| Crystal | Space group | System | Theory | Result | measured |
|---|---|---|---|---|---|
| ilmenite-type ZnTiO3 | R-3 | temperature: 300 | HSE06 | HSE06 lattice thermal conductivity κ<sub>lat</sub> in the c direction at room temperature from the phonon Boltzmann equation 4.62 W m-1 K-1 | - |
| magnesium mercury telluride (MgHg<sub>4</sub>Te<sub>5</sub>) | I-4 | temperature: 300 | HSE06 | HSE06 lattice thermal conductivity κ<sub>lat</sub> in the c direction at room temperature from the phonon Boltzmann equation 0.88 W m-1 K-1 | - |
| alpha-GaPO<sub>4</sub> | - | temperature: 300 | HSE06 | HSE06 lattice thermal conductivity κ<sub>lat</sub> in the c direction at room temperature from the phonon Boltzmann equation 3.58 W m-1 K-1 | - |
| CuGaTeS | Cc | temperature: 300 | HSE06 | HSE06 lattice thermal conductivity κ<sub>lat</sub> in the c direction at room temperature from the phonon Boltzmann equation 7.75 W m-1 K-1 | - |
| bismuth indium oxide (BiInO<sub>4</sub>) | P2<sub>1</sub>/c | temperature: 300 | HSE06 | HSE06 lattice thermal conductivity κ<sub>lat</sub> in the c direction at room temperature from the phonon Boltzmann equation 17.66 W m-1 K-1 | - |
| mercury cadmium telluride (HgCd<sub>4</sub>Te<sub>5</sub>) | I-4 | temperature: 300 | HSE06 | HSE06 lattice thermal conductivity κ<sub>lat</sub> in the c direction at room temperature from the phonon Boltzmann equation 2.39 W m-1 K-1 | - |
| cesium gold germanide (Cs<sub>3</sub>AuGe<sub>4</sub>) | Pmmn | temperature: 300 | HSE06 | HSE06 lattice thermal conductivity κ<sub>lat</sub> in the c direction at room temperature from the phonon Boltzmann equation 0.53 W m-1 K-1 | - |
| ZnCrO4 | Cmcm | temperature: 300 | HSE06 | HSE06 lattice thermal conductivity κ<sub>lat</sub> in the c direction at room temperature from the phonon Boltzmann equation 2.31 W m-1 K-1 | - |
| CuAlSnSe4 | I-4 | temperature: 300 | HSE06 | HSE06 lattice thermal conductivity κ<sub>lat</sub> in the c direction at room temperature from the phonon Boltzmann equation 5.94 W m-1 K-1 | - |
| copper zinc gallium sulfide (CuZn<sub>2</sub>GaS<sub>4</sub>) | I-4 | temperature: 300 | HSE06 | HSE06 lattice thermal conductivity κ<sub>lat</sub> in the c direction at room temperature from the phonon Boltzmann equation 14.58 W m-1 K-1 | - |
| LiNbO3-type LiTaO<sub>3</sub> | - | temperature: 300 | HSE06 | HSE06 lattice thermal conductivity κ<sub>lat</sub> in the c direction at room temperature from the phonon Boltzmann equation 7.28 W m-1 K-1 | thermal conductivity = 4.04 W/(m K) (congruent, 48.5% Li/(Li+Ta), bulk) |
| cadmium palladium oxide (Cd<sub>6</sub>PdO<sub>8</sub>) | Fm-3m | temperature: 300 | HSE06 | HSE06 lattice thermal conductivity κ<sub>lat</sub> in the c direction at room temperature from the phonon Boltzmann equation 4.69 W m-1 K-1 | - |
| magnesium mercury telluride (MgHg<sub>3</sub>Te<sub>4</sub>) | P-43m | temperature: 300 | HSE06 | HSE06 lattice thermal conductivity κ<sub>lat</sub> in the c direction at room temperature from the phonon Boltzmann equation 1.15 W m-1 K-1 | - |
| Cu<sub>2</sub>ZnSnTe<sub>3</sub>Se | Cm | temperature: 300 | HSE06 | HSE06 lattice thermal conductivity κ<sub>lat</sub> in the c direction at room temperature from the phonon Boltzmann equation 6.14 W m-1 K-1 | - |
| Ba2V2Te2O11 | P21/m | temperature: 300 | HSE06 | HSE06 lattice thermal conductivity κ<sub>lat</sub> in the c direction at room temperature from the phonon Boltzmann equation 0.75 W m-1 K-1 | - |
| copper magnesium indium telluride (CuMgInTe<sub>3</sub>) | I-42d | temperature: 300 | HSE06 | HSE06 lattice thermal conductivity κ<sub>lat</sub> in the c direction at room temperature from the phonon Boltzmann equation 4.56 W m-1 K-1; Δκ<sub>L</sub>/κ<sub>L</sub> from natural to isotopically pure composition (HSE06, 300 K) 1.54 % | - |
| ilmenite-type LiAsO<sub>3</sub> | R-3 | temperature: 300 | HSE06+D3 | HSE06 lattice thermal conductivity κ<sub>lat</sub> in the c direction at room temperature from the phonon Boltzmann equation 9.44 W m-1 K-1 | - |
| 1T-SnS<sub>2</sub> | - | temperature: 300 | HSE06+D3 | HSE06 lattice thermal conductivity κ<sub>lat</sub> in the c direction at room temperature from the phonon Boltzmann equation 3.24 W m-1 K-1 | SnS2 (P-3m1): thermal conductivity = 3.45 W/(m K) (nanostructure, 16 nm, in the basal plane, 295 K, microfabricated thermoelectric measurement platform) |
| strontium tantalum oxide (SrTa<sub>2</sub>O<sub>6</sub>) | Pnma | temperature: 300 | HSE06 | HSE06 lattice thermal conductivity κ<sub>lat</sub> in the c direction at room temperature from the phonon Boltzmann equation 3.16 W m-1 K-1 | - |
| lutetium tungsten oxide (Lu<sub>2</sub>WO<sub>6</sub>) | P2/c | temperature: 300 | HSE06 | HSE06 lattice thermal conductivity κ<sub>lat</sub> in the c direction at room temperature from the phonon Boltzmann equation 4.34 W m-1 K-1 | - |
| cadmoindite (CdIn<sub>2</sub>S<sub>4</sub>) | - | temperature: 300 | HSE06 | HSE06 lattice thermal conductivity κ<sub>lat</sub> in the c direction at room temperature from the phonon Boltzmann equation 5.80 W m-1 K-1 | - |
| In2GeSe | I-42d | temperature: 300 | HSE06 | HSE06 lattice thermal conductivity κ<sub>lat</sub> in the c direction at room temperature from the phonon Boltzmann equation 5.55 W m-1 K-1 | - |
| Al<sub>2</sub>SiSe | I-42d | temperature: 300 | HSE06 | HSE06 lattice thermal conductivity κ<sub>lat</sub> in the c direction at room temperature from the phonon Boltzmann equation 17.15 W m-1 K-1 | - |
| scheelite-type BaWO<sub>4</sub> | - | temperature: 300 | HSE06 | HSE06 lattice thermal conductivity κ<sub>lat</sub> in the c direction at room temperature from the phonon Boltzmann equation 1.94 W m-1 K-1 | thermal conductivity = 2.26 W/(m K) (along c, at 323 K, by the laser flash method, on a single crystal) |